DFT results

monoclinic Zn₂Mg [C2/c] was studied in r2SCAN, where its DOS near EF (about ±0.2 eV) equals 0.244 states/eV per atom.
A free-standing 2D crystal of Sn₄TiS₅Se₅ was studied in r2SCAN (remark: doubtful), where its conduction band minimum below the vacuum level equals 5.71 eV.
Within MACE-MPA-0 (machine-learned potential), a neutral native Sc interstitial in monoclinic ScY₂LaP₄ [P2/m] (32-atom host supercell, chemical potentials taken from the elemental phases) is found to have a defect formation enthalpy ΔHf of 1.61 eV.
Within r2SCAN+SOC, a neutral vacancy on the vanadium sublattice (next to 5 Ru and 9 V) in trigonal RuV₂ [P3̄m1] (36 atoms per supercell) (remark: doubtful: the average over energy may be far from the value at the Fermi level itself, and can even change the other way) is found to have a DOS near EF (about ±0.4 eV) of 0.692 states/eV per atom.
Substitutional Se on the O site (site 4 of 11) in triclinic Ta₂Bi₄O₁₁ [P1̄] (1 out of 22) was studied in r2SCAN+D3(BJ), where its substitution energy equals 3.49 eV.
Substitutional Ga on the Ni site in inverse spinel Fe₂NiO₄ [Imma] (1 out of 4) was studied in r2SCAN+rVV10 (remark: doubtful: it includes the strain energy of another functional's geometry), where its substitution energy equals -2.21 eV.
tetragonal Ru₄WV₅ [P4/mmm] was studied in HSE06 (remark: doubtful: it includes the strain energy of another functional's geometry), where its heat of formation equals -0.34 eV/atom.
Within PBEsol, the (110) surface of AgCu3 [P4/mmm] (5.7 Å film) is found to have a surface energy per unit area of 1.52 J m⁻².
Within r2SCAN, substitutional Pb on the Bi site (site 2 of 3) in monoclinic Bi₂Sc₃Se [C2/m] (1 out of 12) is found to have a unit cell dimension a of 7.140 Å, a b lattice parameter of 12.34 Å, a cell length c of 7.163 Å, a mean dopant-site bond length (CN = 6) of 2.901 Å and an atomic volume change ΔΩ/Ω0 of -0.127 %.
Within HSE06, neutral Bi on the La site in monoclinic BiLaRb₂Se₄ [P2/m] (32-atom host supercell, chemical potentials taken from the elemental phases) (remark: doubtful: it includes the strain energy of another functional's geometry) is found to have a defect formation enthalpy ΔHf of 4.74 eV.
the (112̄0) trigonal BiIn₂Ni₂ surface [P3m1] (slab thickness = 6.6 Å) was studied in HSE06, where its computed band gap equals 0.00 eV.
the (100) tetragonal VMgGe surface [P4/nmm] (slab thickness = 9.5 Å) was studied in PBEsol, where its surface energy per unit area equals 1.67 J m⁻².
A neutral vacancy on the Ir sublattice in monoclinic NiIrCa [C2/m] (36-atom host supercell, chemical potentials taken from the elemental phases) was studied in PBEsol, where its defect formation enthalpy ΔHf equals 1.89 eV.
A neutral native In interstitial in tetragonal InHfMg₂ [P4/mmm] (32 atoms per supercell) was studied in OFR2, where its DOS near EF (about ±0.4 eV) equals 0.387 states/eV per atom.
Within r2SCAN+D3(BJ), a free-standing 2D crystal of orthorhombic Ga₄Se₃S [Pmc2₁] (layer count 2) is found to have a computed smallest direct gap of 2.095 eV.
Within HSE06, monoclinic Sn₃MoS₄Te₄ [Cm] (remark: doubtful: it relaxed to a cell whose proportions differ from the given one's by over 8%) is found to have a DOS near EF (about ±0.4 eV) of 0.163 states/eV per atom.
the (110) tetragonal Rh₄TiZr₃ surface [P4/mmm] (slab thickness = 8.8 Å) was studied in HSE06 (remark: doubtful: it includes the strain energy of another functional's geometry), where its surface energy per unit area equals 1.57 J m⁻².
As measured, undoped MoO3 (α, orthorhombic) has a band gap of 3.0 eV (bulk, approximate value). A neutral vacancy on the Mo sublattice (site 2 of 4) in triclinic MoO₃ [P1] (32 atoms per supercell) was studied in AM05, where its computed largest energy gap near the Fermi level equals 1.281 eV and its computed gap between the highest occupied and lowest unoccupied levels equals 0.273 eV.
Experimentally, undoped TaNO (P21/c) has a band gap of 2.5 eV. A neutral vacancy on the O sublattice in δ-TaNO (30 atoms per supercell) was studied in r2SCAN, where its computed largest energy gap near the Fermi level equals 1.711 eV and its computed gap between the highest occupied and lowest unoccupied levels equals 0.240 eV.
Within MACE-MPA-0 (machine-learned potential), a neutral vacancy on the Ba sublattice (site 1 of 4) in triclinic Pt₄SrBa₈ [P1̄] (26-atom host supercell, chemical potentials taken from the elemental phases) is found to have a defect formation enthalpy ΔHf of 2.08 eV.
In the lab, CuSiO3 (dehydrated dioptase, R-3) shows a band gap of 3.52 eV (powder, 300 K, UV-VIS reflectance). Within DD-r2SCANH, orthorhombic CuSiO₃ [Pmma] (remark: not the ground state; doubtful) is found to have a computed largest energy gap near the Fermi level of 5.450 eV.
Substitutional Sr on the Rb site in cubic PtRb₂H₆ [Fm3̄m] (1 out of 16) was studied in r2SCAN (remark: doubtful: the moment doesn't fit the electron count, so bands are partly filled on this k-mesh), where its computed largest energy gap near the Fermi level equals 4.108 eV and its computed gap between the highest occupied and lowest unoccupied levels equals 0.000 eV.
Ge2Si3 [I-4m2] was studied in HSE06, where its computed largest energy gap near the Fermi level equals 0.981 eV and its computed gap between the highest occupied and lowest unoccupied levels equals 0.981 eV.
Within HISS, the (010) surface of Pb3CdSSe3 [Cm] (6.3 Å film) is found to have a conduction band minimum below the vacuum level of 4.09 eV.
monoclinic Al₈N₄P₂SbAs [Pm] was studied in r2SCAN (remark: doubtful: the cell and its end members may not have kept one structure), where its alloy formation enthalpy from the R3m parent compounds Al₄N₂PAs and Al₄N₂PSb equals 56.10 meV atom⁻¹.
Within PET-MAD-S 1.6 (machine-learned potential), the (100) tetragonal CdS surface [P4₂/mnm] (slab thickness = 10.6 Å) is found to have a surface energy per unit area of 0.31 J m⁻².
Within DD-r2SCANH, monoclinic Zn₃HgMg₂S₆ [Cm] is found to have a computed largest energy gap near the Fermi level of 3.360 eV and a computed gap between the highest occupied and lowest unoccupied levels of 3.360 eV.
Within r2SCAN+D3(BJ), orthorhombic Bi₂S₃ is found to have a directional harmonic mean hole mass ⟨1/mh*⟩⁻¹ of 1.749 mₑ.
tetragonal MoNbF₆ [P4/mmm] was studied in r2SCAN, where its unit cell dimension a equals 5.804 Å, its cell length c equals 4.089 Å, its ρ equals 3.652 g/cc, its average nearest-neighbor distance equals 2.046 Å and its mean interatomic distance between niobium and its 6 nearest neighbouring atoms equals 2.047 Å.
Within r2SCAN, the (100) surface of Co3Ni2O8 [C2/m] (13.3 Å film) is found to have a DOS near EF (about ±0.2 eV) of 0.329 states/eV per atom, a DOS spin polarization near EF of 52.10 % and a maximum local spin moment of 1.449 μ_B.
Neutral In on the Au site in tetragonal InCu₂Au [I4̄m2] (36-atom host supercell, chemical potentials taken from the elemental phases) was studied in r2SCAN, where its defect formation enthalpy ΔHf equals 0.79 eV.
Within r2SCAN+rVV10, trigonal Cu₂NiCo [P3m1] is found to have a DOS near EF (about ±0.4 eV) of 0.691 states/eV per atom, a DOS spin polarization near EF of -59.58 % and a maximum local spin moment of 1.976 μ_B.